## BaSr7Mn3Ti5O24 [Cm]
r2SCAN+U results
total magnetic moment per atom: 0.00 μB per atom

## InTi3Te6 [P21/m]
r2SCAN+rVV10 results
volume per atom: 27.2 Å3/atom

## C8H16O4 [I4]
r2SCAN+rVV10 results
volume per atom: 7.6 Å3/atom
expt.: volume 8.06 Å³/atom (150 K, diffraction)

## SrIn2F6 [C2/c]
r2SCAN results
formation energy relative to the convex hull: 91 meV per atom
cohesive energy: 4.33 eV atom⁻¹
ρ: 3.91 g/cm^3

## Na6PdP2 [R-3m]
HSE06 results
calculated minimum vertical gap between the valence and conduction bands: 0.95 eV
calculated electronic band gap Eg with SOC included: 0.79 eV

## SrAg2InSn [Imm2]
r2SCAN results
resistivity–mean free path product along the worst axis: 20.7 ×10⁻¹⁶ Ω m²

## Nb3Ru [P4/mmm]
r2SCAN results
reflectance at a wavelength of 450 nm: 62 %
reflectance at a wavelength of 550 nm: 71 %
reflectance at a wavelength of 633 nm: 70 %
reflectance at a wavelength of 650 nm: 70 %

## YRh2Si [Cmcm]
r2SCAN results
real part of the dielectric function at 633 nm: -1.8
optical dielectric constant (imaginary part, 633 nm): 25

## CaMnF5 [C2/c]
r2SCAN+U results
electron effective mass along [010]: 2.7 m_e
effective electron mass at 13° to the [101] direction: 42 m_e

## CaLa2N [R-3m]
r2SCAN+rVV10 results
spectral position of the reflectivity minimum: 400 nm
reflectivity at the dip: 18 %

## tetragonal Ni12P5
r2SCAN results
Ni-3d N(EF) per eV per Ni atom: 0.56
P-3p N(EF) per eV per P atom: 0.35

## Er3Al2 [P42/mnm]
r2SCAN results
formation enthalpy: -0.39 eV atom⁻¹

## Sc6RuGa2 [P-62m]
r2SCAN results
resistivity–mean free path product along the worst axis: 61.3 ×10⁻¹⁶ Ω m²
spin polarization of the current: -16 %

## hexagonal Ge2Sb2Te5
r2SCAN+rVV10 results
average Ge Bader charge: 0.44 e
average Sb Bader charge: 0.59 e
average Te Bader charge: -0.41 e

## SrAu2Al3 [C2/m]
r2SCAN results
resistivity–mean free path product along the worst axis: 28.1 ×10⁻¹⁶ Ω m²

## Y2CuGa5 [I4mm]
r2SCAN results
ωp: 3.71 eV
rms Fermi velocity ⟨v_F²⟩^(1/2): 6.64 ×10⁵ m/s
ρλ: 26.0 ×10⁻¹⁶ Ω m²
smallest intraband plasma frequency: 3.51 eV
largest principal plasma frequency: 3.81 eV
resistivity × MFP along the best axis: 24.9 ×10⁻¹⁶ Ω m²